crystal  symmetry  system  theory  remark  calculated E_g [eV]  measured
KNa2TlBrCl3  Pm, no. 6  (001) plane strained biaxially by -3%  TASK  -  5.11  -
BaZnGa2Al  I-4m2, no. 119  -  DFT-LDA  -  0.00  -
ordered Mg0.125Zn0.875O  P3m1, no. 156  (0001) plane strained biaxially by +3%  HSE06 hybrid DFT  -  2.81  -
Sr2STe  R-3m  -  DD-r²SCANH  -  2.98  -
InGa4N2As3  R3m, no. 160  -  HISS  -  0.00  -
CaSc2Rh3  P4/mmm, no. 123  -  HSE12s  -  0.00  -
ordered GaP0.5As0.5  Cm, no. 8  -  r2SCAN meta-GGA  -  1.33  GaP0.5As0.5 (alloy, F-43m): band gap = 2.0 eV (300 K)
BeCd3S4  P-43m  +0.5% biaxial strain in the (001) plane  HSE06 hybrid DFT  -  2.76  -
CdZn2S3  I-4m2  -  evGW0@r²SCAN  -  3.04  -
Ba2AuCu  R3m, no. 160  -2.4% strain applied along the [1-100] axis  HSE06 hybrid DFT  -  0.00  -
Zr3TaV4Ge4  I4mm, no. 107  -  HISS  -  0.00  -
Ba3Lu4O9  R32, no. 155  -  HISS+SOC  -  5.44  Ba3Lu4O9 (R3): band gap = 5.64 eV (powder, diffuse reflectance)
Pb4ZnS3Se2  R3m, no. 160  in the unit cell of Pb4CdS3Se2  HSE06 hybrid DFT  -  1.16  -
Pb3Zn3Se5Te  P3m1  -  B3PW91  -  1.64  -
Ba2IrZnO6  Fm-3m, no. 225  (001) plane strained biaxially by +1%  DFT-LDA  not the ground state  0.00  -
Al4N3P  Pm, no. 6  -  HSE06 hybrid DFT  -  1.44  -